First-principles data

Calculations on Li3MoCl6 (R3m) with r2SCAN+D4 yield a volume of 21 Å³/atom.

Calculations on tetragonal MgSr2TeO6 (#87) with DFT-PBE yield a volume of 13 Å³/atom.

Calculations on face-centered cubic palladium (treated as non-magnetic) with DFT-PBE yield a volume of 15 Å³/atom. Measurements on Pd (Fm-3m) find a volume of 14.75 Å³/atom (diffraction).

With r2SCAN+rVV10, we obtain for monoclinic Sn2RbF5 (#11) a volume of 19 Å³/atom.